B2 LaCd(2 1 1) slab by r²SCAN → work function 3.0 eV
tetragonal intermetallic LaScIr(1 0 3) slab (P4/nmm) by r2SCAN+rVV10 → work function 3.0 eV
orthorhombic Au4 O5 Sb2(1 0 0) slab (Pnna) by r²SCAN → surface energy σ 0.4 J/m²
orthorhombic barium yttrium nickel oxide (BaY2NiO5) (Immm) by r²SCAN → calculated band-gap energy 2.2 eV [lab value: band gap 2.3 eV (photoemission and inverse photoemission)]
hexagonal barium aluminum silicide (Ba4Al3Si5) (P-6m2) by r2SCAN+rVV10 → magnetic moment 0.0 μB/atom
hexagonal As1 Ga1 O1 Sr1 (P6_3mc) by r2SCAN, without spin-orbit coupling, over all directions → effective mass of electrons 0.14 m_e
La4Mg3Rh2 (P2/m), (001) surface, slab: large by r²SCAN → ΔE_ads(CH3) at the r²SCAN level 0.17 eV
Mg10Zn3Ga3 (P-62m) by r2SCAN, harmonic → softest optical mode frequency at the Γ point (r2SCAN, negative for an unstable mode) -23 1/cm, r2SCAN maximum zone-center phonon frequency without the nonanalytic correction 360 1/cm, r2SCAN minimum phonon frequency ω_min over cell-doubling modes (< 0 if imaginary) -24 1/cm, frequency of the most unstable phonon mode from r2SCAN (negative, or 0 if all modes are stable) -24 1/cm, maximum phonon energy ħω_max (r²SCAN) 360 1/cm
orthorhombic zirconium osmium silicide (ZrOsSi) (Pnma) by r²SCAN → magnetic moment 0.0 μB/atom
TiGaGe (Cmcm) by r²SCAN → E_ads(H) − E_ads(N) (r2SCAN) 0.537 eV
Tl-2212 (TBCCO-2212) by r²SCAN → largest atomic magnetic moment 0.43 Bohr magnetons, J_s 0.00 T, magnitude of the spin polarization at the Fermi level 0.00 %, min(E_non-FM) − E_FM -37 meV per magnetic atom
hcp Ni (P63/mmc), (10-11) surface by r²SCAN → work function 4.7 eV [lab value: Ni (Fm-3m): work function 5.04 eV]
Zn16PtSi15O48 (P1) by r²SCAN → atomic volume 11 Å³/atom
monoclinic Cu1 H1 Ni7 P8 Sc8 (Pm), non-spin-polarized by r²SCAN → atomic volume 14 Å³/atom
Cd3ZnS4 (P-43m) by HSE06 → calculated direct gap E_g^dir 2.37 eV, calculated E_g (with SOC) 2.35 eV
rhombohedral As1 In1 Se1 Zn1 (R3m), neutral V_Se defect by r2SCAN+rVV10 → change in net magnetic moment per vacancy 0.00 Bohr magnetons